First-principles data

Co6 Mn5 Si1 (Immm), +4.5% biaxial (001) strain at constant perpendicular cell length
functional: PBEsol
remark: doubtful
electronic density of states near the Fermi level (within about 0.4 eV): 0.830 states/eV per atom
DOS spin polarization near EF: 57.70 %
total energy per atom referenced to zero strain: 67.11 meV per atom

W2Co3Cu (R-3m)
functional: HSE06
magnetic moment: 1.15 Bohr magnetons per atom

Bi1 O1 Sb1 Se2 (Cmc2₁), at the lattice parameters of BiSbOS₂
functional: r2SCAN
calculated energy band gap: 0.74 eV

Ge1 Ni4 Ti1 Zn2 (P4/mmm), P4/mmm configuration, 100% heteroatomic pairs
functional: PBEsol
volume per atom: 12.0 A^3/atom

Al4 Ir4 Mn2 Nb4 Ni1 Pt1 (I4̄2m)
functional: PBEsol
electronic density of states near the Fermi level (within about 0.4 eV): 0.557 states/eV per atom

Ba2 Lu4 O9 Sr1 (R32), P = 20 GPa
functional: r2SCAN
relative volume change: -12.07 %

Cl4 K1 Tl1 (I4₁/a), under biaxial strain of +1.5% in the (100) plane
functional: PET-MAD-S 1.6 (machine-learned potential)
total energy per atom referenced to zero strain: 0.625 meV per atom
direction-averaged in-plane stress σip (positive for tension): 0.226 GPa

HfZr2Zn3 (I4/mmm), I4/mmm order with 67% unlike pairs
functional: r2SCAN
E_f: -0.30 eV atom⁻¹

C3H9ClSn (P21/m)
functional: r2SCAN+D3(BJ)-ATM
electron effective mass m*: 0.58 m_e

C2 Cs1 Pd1 Rb1 (P3m1)
functional: PBEsol
G_VRH: 13.44 GPa
VRH Young's modulus: 35.58 GPa
c11: 33.54 GPa
c12: 17.81 GPa
c13: 11.13 GPa

PtN2O2 (R-3m)
functional: revTPSS
remark: doubtful: it includes the strain energy of another functional's geometry
E_f: -0.19 eV atom⁻¹

Hf1 Te6 V1 Zr1 (Cm)
functional: r2SCAN+rVV10
cell length a: 15.00 Å
b-axis lattice constant: 3.875 Å
length of lattice vector c: 9.534 Å
mass density: 6.859 g/cc
mean nearest-neighbour distance: 2.823 Å
lattice angle β of the conventional cell: 108.3 degrees

Al1 Nd1 Si2 (P3̄m1), under biaxial strain of +1.6% in the (0001) plane
functional: HSE06
volume per atom: 21.0 A^3/atom

Al2 N1 P1 Sn6 (C2/m)
functional: r2SCAN
electronic density of states near the Fermi level (within about 0.2 eV): 0.394 states/eV per atom

Br5 Cu1 Li4 (R3m), ε_[112̄0] = -1%, uniaxial
functional: AM05
electron effective mass m*: 0.36 m_e

In2GaSb3 (C2/m), C2/m order
functional: HSE06
remark: doubtful: it includes the strain energy of another functional's geometry
E_f: 0.03 eV atom⁻¹

O4 Pb3 (P4₂/mbc), ε_[110] = -2.4%, uniaxial
functional: r2SCAN
calculated minimum direct band gap: 1.535 eV

In1 Ni2 Pd1 Sb1 (P3m1), under biaxial strain of +1% in the (0001) plane
functional: HISS+SOC
electronic density of states near the Fermi level (within about 0.2 eV): 0.358 states/eV per atom
total energy per atom referenced to zero strain: 3.072 meV per atom
direction-averaged in-plane stress σip (positive for tension): 2.936 GPa

C1 Te2 (Pbcn), P = 0.5 GPa
functional: GW (G0W0@r2SCAN)
calculated minimum direct band gap: 1.910 eV

Ge3 N8 Si3 (R3), +3% axial strain along [0001] at fixed cross-section
functional: HSE06
calculated minimum direct band gap: 4.479 eV
total energy per atom referenced to zero strain: 13.72 meV per atom
uniaxial stress (tension positive): 14.25 GPa

Ag7 Ir1 (Fm3̄m)
functional: r2SCAN
volume per atom: 16.8 A^3/atom

CaIrO3-type MgGeO₃, under biaxial strain of +1% in the (001) plane
functional: MN15
calculated energy band gap: 6.91 eV
experiment: unstrained MgGeO3 (Pbca): optical gap = 5.68 eV (polycrystal, 295 K, diffuse reflectance)

C₁₆H₁₀CdN₄S₄ (C2)
functional: LDA
electron effective mass m*: 0.89 m_e

Lu2 S1 Se2 (Immm), ε_[001] = -2%, uniaxial
functional: mTASK
calculated minimum direct band gap: 2.851 eV